Computed values

We ran TPSS on TiAl2 (space group #141) (+3% biaxial strain in the (001) plane) and found that its calculated electronic band gap is 0.00 eV.

When TiCo (space group #221) (-3.6% uniaxial strain along [111], other dimensions held) is calculated with PBEsol+DMFT, the calculated electronic band gap is 0.00 eV. In experiments on unstrained TiCo (Pm-3m), the band gap is 0 eV (a metal, no gap).

We ran r2SCAN+rVV10 on Nb4WSe10 (space group #160) (+3% biaxial strain in the (0001) plane, other dimensions held) and found that its calculated electronic band gap is 0.00 eV.

We ran LDA on CoCu5 (space group C2/m) (on the lattice of CoNi5) and found that its calculated electronic band gap is 0.00 eV.

We ran r²SCAN on Sc4AgNi2Cd (space group #166) (on the lattice of Sc4AgNi2Zn) and found that its calculated electronic band gap is 0.00 eV.

We ran DD-RSH-CAM on Ga4P3Bi (space group I-42m) and found that its calculated electronic band gap is 1.03 eV.

We ran HSE06 on Co3Si (space group #194) (+3% uniaxial strain along [0001], other dimensions held) and found that its calculated electronic band gap is 0.00 eV. Experiment gives unstrained Co3Si (phase not stated) a band gap of 0 eV (metallic, no gap).

When strontium metaniobate (space group #51) is calculated with HSE06, the calculated electronic band gap is 3.51 eV. In experiments on SrNb2O6 (P21/c), the band gap is 4.18 eV (powder, UV-vis diffuse reflectance absorption edge).

When FePd8Cu2 (space group C2/m) is calculated with r²SCAN, the calculated electronic band gap is 0.00 eV.

When Hf4MoN4 (space group I4/m) is calculated with PBEsol+DMFT, the calculated electronic band gap is 0.00 eV.

We ran HSE06 on Na6AsPS8 (space group Pm) and found that its calculated electronic band gap is 3.45 eV.

We ran rVV10 on ZrMo2Se8 (space group #164) and found that its calculated electronic band gap is 0.22 eV.

We ran HSE06+D3 on Ga6Al2Se5S3 (space group #156) (-1.5% biaxial strain in the (0001) plane) and found that its calculated electronic band gap is 2.01 eV.

We ran CAM-B3LYP on AgLiWO4 (space group C2) (I-4 order) and found that its calculated electronic band gap is 7.49 eV.

We ran HSE06 on AgInTe2 (space group I-42d) (+1% biaxial strain in the (100) plane) and found that its calculated electronic band gap is 0.98 eV. In the lab, unstrained AgInTe2 (chalcopyrite, I-42d) shows a band gap of 0.96 eV.

We ran PBEsol on V2CoNi2Si4 (space group #156) and found that its calculated electronic band gap is 0.00 eV.

When Y4Hf2As5P (space group #8) (-1.2% uniaxial strain along [010]) is calculated with BEEF-vdW, the calculated electronic band gap is 0.00 eV.

We ran DD-RSH-CAM on Cs3RhH6 (space group #225) and found that its calculated electronic band gap is 5.40 eV.

When carbon dioxide (space group #136) (started as P42/mnm) is calculated with SCAN+rVV10, the calculated electronic band gap is 7.11 eV.

When NiCu (space group #5) is calculated with PBEsol, the calculated electronic band gap is 0.00 eV.

We ran HSE12s on CsMnFeCl6 (space group #163) (remark: not the ground state) and found that its calculated electronic band gap is 3.17 eV.

We ran r²SCAN on Zr6RuSi2 (space group #189) (on the lattice of Zr6RuGa2) and found that its calculated electronic band gap is 0.00 eV.

We ran HSE06 on ordered Cd0.75Hg0.25Se (space group #160) and found that its calculated electronic band gap is 0.91 eV.

We ran PBE0 on InGa2BP4 (space group P-42m) and found that its calculated electronic band gap is 1.98 eV.